DFT results

With DFT-LDA, we obtain for H₆Rb₂Si [Fm3̄m] (lattice fixed to that of Cs₂SiH₆) a calculated band gap of 1.60 eV.

Calculations on Janus SnSSe [P3m1] with HSE06+D3(BJ) yield a calculated band gap of 1.66 eV. In the lab, SnSSe (alloy, P-3m1) shows a band gap of 1.59 eV (nanostructure, diffuse reflectance).

Calculations on Tl2PdCl3Br [Amm2] (+1.6% uniaxial strain along [001], other dimensions held) with HSE yield a calculated band gap of 2.02 eV.

With CAM-B3LYP, we obtain for As₄BaNa₄Sr₃ [P4̄3m] a calculated band gap of 4.29 eV.

Calculations on ScAsO3 [R3m] with MS1 yield a calculated band gap of 4.52 eV.

Calculations on FeMnRu₄Zr₂ [I4/mmm] with r²SCAN yield a calculated band gap of 0.00 eV.

With TM, we obtain for Ge₂Mo₃V₃ [R32] a calculated band gap of 0.00 eV.

With HISS, we obtain for BiLaNa₂Te₄ [P2/m] a calculated band gap of 1.96 eV.

Calculations on copper(I) nitride (Cu₃N) [Pm3̄m] with HISS yield a calculated band gap of 1.25 eV. When it is measured, the band gap is 1.75 eV.

Calculations on germanium disulfide (GeS₂) [I4̄2d] (+3% biaxial strain parallel to (001), zero out-of-plane strain) with mTASK yield a calculated band gap of 4.00 eV. Experimentally, unstrained GeS2 (amorphous) has an optical gap of 3.2 eV (298 K, approximate).

With DD-RSH-CAM, we obtain for AsPRh₂Zr₂ [P4̄m2] a calculated band gap of 1.58 eV.

Calculations on Cd₂O₆SbY [R3] (+0.75% [0001]/[112̄0] shear strain) with ωB97X yield a calculated band gap of 8.48 eV.